We ran HSE06 on BaAl2Te4 [Cccm] and found that its energy of formation is -1.1 eV/atom. When MgNbRuNi [F-43m, #216] is calculated with LDA, the lowest optical phonon at the zone centre (negative if imaginary) is 174.8 cm⁻¹. When MgBeZn2O4 [I-42m, #121] is calculated with r²SCAN, the hole mass (harmonic mean over directions) is 0.930 m_e. When L12 TiAl3 (+1% strain applied along the [110] axis) is calculated with PBEsol, the volume is 16 Å³/atom. We ran r2SCAN+rVV10 on CoNiSn4 [P4/mmm, #123] and found that its density of states within about 0.2 eV of the Fermi level is 0.311 states/eV per atom. We ran LDA on In2HfBr6 [C2/m, #12] (remark: doubtful: it includes the strain energy of another functional's geometry) and found that its energy of formation is -1.5 eV/atom. When ordered Ca0.5Ba0.5Se [R-3m, #166] is calculated with WC, the calculated band gap is 1.8 eV. When Hg4ZnSe2Te3 [Imm2, #44] is calculated with r²SCAN, the volume is 32 Å³/atom. When Li2Pb2Se3 [C2/m, #12] is calculated with HSE06, the energy of formation is -0.9 eV/atom. When InSbSeTe2 [C2/m, #12] is calculated with HSE06+D3(BJ), the volume is 28 Å³/atom. When LiZrPdGa [F-43m, #216] is calculated with TPSS, the mean electron mass is 1.15 m_e. We ran HSE06 on ordered Sn0.5Ge0.5S2 [I-4, #82] (biaxially strained by +4.5% in the (100) plane, cell otherwise fixed) and found that its mean distance to the nearest neighbour is 2.264 Å, its shortest distance from S to its first shell of neighbours is 2.229 Å and its longest distance from S to its first shell of neighbours is 2.432 Å. When α-Li2O is calculated with r2SCAN+D3(BJ)-ATM, the lowest optical phonon at the zone centre (negative if imaginary) is 474.9 cm⁻¹, the mean electronic relative permittivity is 2.733, the long-wavelength refractive index (mean over directions) is 1.653 and the birefringence (extraordinary less ordinary index) is 0.000. Experiment gives Li2O (Fm-3m) an electronic permittivity of 2.68 (infrared reflectivity) and a refractive index of 1.644 (at 589.3 nm, 293 K). We ran LDA on Cu3Au3As2 [Fmmm, #69] (remark: doubtful: it includes the strain energy of another functional's geometry) and found that its energy of formation is 0.7 eV/atom. When Pd7Ni [Fm-3m, #225] is calculated with vdW-DF-C09 (remark: doubtful: the run may have ended in a false, metastable or unconverged electronic or spin state), the net moment is 0.0 μB/atom. We ran PET-OMat-S (machine-learned potential) on Zr3TiAu4Al4 [C2/m, #12] and found that its shear modulus (Hill average) is 51.10 GPa, its Young's modulus (Hill average) is 133.7 GPa, its highest zone-centre vibration of the computed cell is 322.9 cm⁻¹, its Poisson's ratio (Hill average) is 0.308, its longitudinal speed of sound in a polycrystal is 4.434 km/s and its transverse speed of sound in a polycrystal is 2.337 km/s. When Lu4N2Te2Se [C2/m] is calculated with vdW-DF-C09, the hole mass (harmonic mean over directions) is 0.306 m_e. We ran r²SCAN on Zr2Mg [I4/mmm, #139] and found that its density of states within about 0.2 eV of the Fermi level is 0.744 states/eV per atom, its mean Fermi velocity is 3.287 10⁵ m/s, its Drude plasma energy (mean over directions) is 3.499 eV, its Drude plasma energy (in the basal plane) is 3.783 eV, its Drude plasma energy (along c) is 2.849 eV and its resistivity times mean free path, ρλ (mean over directions) is 17.37 10⁻¹⁶ Ω m². We ran MS-B86bl on InGa2AsSb2 [I-4m2, #119] and found that its volume is 29 Å³/atom. We ran PBEsol on Cs2TlVSe4 [I-42m, #121] (-0.75% strain applied along the [110] axis) (remark: without LO-TO splitting) and found that its top optical phonon is 381 cm-1. We ran HSE06 on ZrV4W [F-43m, #216] (pressurized to 3 GPa) and found that its lowest optical phonon at the zone centre (negative if imaginary) is 160.6 cm⁻¹. When ordered W0.75Mo0.25Ta2 [Immm, #71] (pressurized to 8 GPa) is calculated with N12, the volume is 16 Å³/atom. When BaAsH [R3m] is calculated with PBEsol on HSE06 bands+SOC, the electron mobility at 300 K (mean over directions) is 44.73 cm²/(V s), the electron mobility at 300 K (in the basal plane) is 41.61 cm²/(V s), the electron mobility at 300 K (along c) is 50.98 cm²/(V s), the hole mobility at 300 K (mean over directions) is 86.17 cm²/(V s), the hole mobility at 300 K (in the basal plane) is 94.19 cm²/(V s) and the hole mobility at 300 K (along c) is 70.14 cm²/(V s). When TaPtSi [P63mc, #186] is calculated with HSE06, the energy of formation is -0.6 eV/atom.